Simulation summary

At the r2SCAN meta-GGA level, NbZrTa4 [No. 10] shows an electronic DOS in a window of about ±0.4 eV centered on the Fermi energy of 1.348 states/eV per atom, a highest Γ-point phonon frequency of the simulation cell of 176.3 1/cm and a mixing energy relative to Ta2Nb and Ta2Zr in the I4/mmm structure of 30.98 meV atom⁻¹.
According to PET-OMat-S (machine-learned potential), Zn4S3Se [No. 8] has a V/N of 21.0 Å3/atom.
According to DFT-LDA, Cr5Ti [No. 12] ((010) in-plane biaxial strain of -0.8%) has an electronic DOS in a window of about ±0.2 eV centered on the Fermi energy of 0.665 states/eV per atom.
According to r2SCAN meta-GGA, Sc4AsSe3 [No. 65] ((001) in-plane biaxial strain of +2%) (remark: without LO-TO splitting) has a highest optical phonon frequency at Γ of 257 1/cm.
At the SG4 level, Cu3Zn2Ge [No. 166] shows an electronic DOS in a window of about ±0.2 eV centered on the Fermi energy of 0.271 states/eV per atom.
According to DFT (PBEsol), GaTaO4 (gallium tantalate) [No. 12] (remark: doubtful) has a me* of 1.65 m_e.
At the SevenNet-0 (machine-learned potential) level, RuNiCu [P4mm] shows a formation energy of 0.21 eV atom⁻¹.
At the DFT (PBEsol) level, 3R-copper aluminum oxide shows a lowest zone-center optical phonon frequency (negative if imaginary) of 154.2 1/cm, a mean clamped-ion dielectric constant of 5.738, a long-wavelength index of refraction (isotropic average) of 2.395 and a ne − no of -0.361. In experiments on CuAlO2 (R-3m), the electronic permittivity is 5.1 (single crystal, in the basal plane, fit to refractive-index dispersion from interference fringes).